Calculated properties

According to CHGNet 0.3.0 (machine-learned potential), NiB (nickel monoboride) [Cmcm] (-1.2% biaxial strain in the (100) plane) has a cell volume per atom of 8.0 Å3/atom. Experimentally, unstrained NiB (Cmcm) has a volume of 8.02 Å³/atom (diffraction).
According to PET-OMAD-S (machine-learned potential), Zr2VCN2 [I4mm] has a cell volume per atom of 11.1 Å3/atom.
At the LAK level, SrBe2N2 [I4/mcm] shows a cell volume per atom of 12.1 Å3/atom. When SrBe2N2 (I4/mcm) is measured, the volume is 11.93 Å³/atom (diffraction).
According to LDA, antifluorite Rb2S [Fm-3m] (at 8 GPa) has a cell volume per atom of 28.3 Å3/atom. As measured, Rb2S (Fm-3m) at ambient pressure has a volume of 37.31 Å³/atom (diffraction).
At the MACE-MPA-0 (machine-learned potential) level, C54 titanium disilicide [Fddd] shows a cell volume per atom of 14.0 Å3/atom. In experiments on it, the volume is 14.14 Å³/atom (diffraction).
According to PBE, alpha-nickel(II) sulfide (at 15 GPa) has a cell volume per atom of 12.2 Å3/atom. In experiments on NiS (P63/mmc) at ambient pressure, the volume is 13.60 Å³/atom (diffraction).
At the GFN1-xTB (tight binding) level, BN (boron nitride) [P-6m2] (at 6 GPa) shows a cell volume per atom of 7.7 Å3/atom. Experiment gives BN (F-43m) at ambient pressure a volume of 5.91 Å³/atom (diffraction).
At the PBE+D4 level, alpha-LiAlO2 [R-3m] (at 4.5 GPa) shows a cell volume per atom of 7.8 Å3/atom. When LiAlO2 (P41212) at ambient pressure is measured, the volume is 10.52 Å³/atom (diffraction).
At the PET-OMAD-S (machine-learned potential) level, TlBiS2 [R-3m] shows a cell volume per atom of 26.1 Å3/atom. As measured, it has a volume of 26.59 Å³/atom (295 K, diffraction).
At the PBEsol level, LuPdGe [P63mc] shows a cell volume per atom of 18.3 Å3/atom.
According to r²SCAN, WMoGe [R3m] has a cell volume per atom of 15.9 Å3/atom.
At the SevenNet-l3i5 (machine-learned potential) level, hcp magnesium [P63/mmc] (+1% biaxial strain in the (0001) plane) shows a cell volume per atom of 23.1 Å3/atom. In experiments on unstrained Mg (P63/mmc), the volume is 23.79 Å³/atom (diffraction).
At the PBEsol level, antifluorite Li2Se [Fm-3m] (+1.6% uniaxial strain along [001]) shows a cell volume per atom of 17.7 Å3/atom. Measurements on unstrained Li2Se (Fm-3m) find a volume of 18.05 Å³/atom (diffraction).
According to vdW-DF2, hexagonal nickel selenide [P63/mmc] has a cell volume per atom of 17.9 Å3/atom. As measured, NiSe (P63/mmc) has a volume of 15.51 Å³/atom (diffraction).
At the rSCAN level, AlB2-type tantalum diboride shows a cell volume per atom of 9.1 Å3/atom. Experimentally, it has a volume of 8.93 Å³/atom (diffraction).
According to PBEsol, WMoGe2Si2 [P4/mmm] has a cell volume per atom of 14.1 Å3/atom.
According to PBEsol+D3(BJ), cubic potassium antimonide [Fm-3m] has a cell volume per atom of 33.7 Å3/atom. Experimentally, it has a volume of 38.29 Å³/atom (diffraction).
According to PBE+D3, Li2O (lithium oxide) [Fm-3m] (-3% biaxial strain in the (001) plane) has a cell volume per atom of 7.5 Å3/atom. When unstrained Li2O (Fm-3m) is measured, the volume is 8.19 Å³/atom (diffraction).
According to PBE+D3, LiF [Fm-3m] (at 4.5 GPa) has a cell volume per atom of 7.7 Å3/atom. When LiF (Fm-3m) at ambient pressure is measured, the volume is 8.17 Å³/atom (diffraction).
At the PBE level, ordered Cd0.5Zn0.5Se [P3m1] shows a cell volume per atom of 26.5 Å3/atom.
At the PBEsol level, HgS (mercury sulfide) [Cmc21] shows a cell volume per atom of 25.5 Å3/atom. Experimentally, HgS (F-43m) has a volume of 25.05 Å³/atom (diffraction).
According to LDA, TaN [P-62m] has a cell volume per atom of 11.0 Å3/atom. In the lab, TaN (P-62m) shows a volume of 11.34 Å³/atom (diffraction).
At the LDA level, rock-salt cesium bromide [Fm-3m] shows a cell volume per atom of 43.0 Å3/atom.
According to PBEsol, LaIr2Si2 [I4/mmm] has a cell volume per atom of 17.2 Å3/atom. In the lab, it shows a volume of 17.18 Å³/atom (diffraction).
According to LDA, AuTa [P4/mmm] has a cell volume per atom of 16.7 Å3/atom.
At the PBEsol level, AuAgCd2 [Fm-3m] shows a cell volume per atom of 18.2 Å3/atom. When it is measured, the volume is 18.35 Å³/atom (diffraction).
According to r²SCAN, vacancy-ordered double perovskite rubidium hexabromostannate has a cell volume per atom of 34.5 Å3/atom.
According to TPSS, NaInO2 [R-3m] has a cell volume per atom of 15.6 Å3/atom.
At the BLYP level, RbO3Br [R3m] (+1% biaxial strain in the (0001) plane) (remark: doubtful: it relaxed to a cell whose proportions differ from the given one's by over 8%) shows a cell volume per atom of 20.7 Å3/atom.
According to PET-OMAD-S (machine-learned potential), zinc-blende aluminum arsenide (-0.8% uniaxial strain along [001]) has a cell volume per atom of 22.8 Å3/atom. Measurements on unstrained AlAs (F-43m) find a volume of 22.67 Å³/atom (diffraction).
According to r²SCAN, ordered W0.875Mo0.125 [P-4m2] has a cell volume per atom of 16.1 Å3/atom.
According to PBE, w-indium nitride has a cell volume per atom of 16.0 Å3/atom. In experiments on InN (P63mc), the volume is 15.39 Å³/atom (diffraction).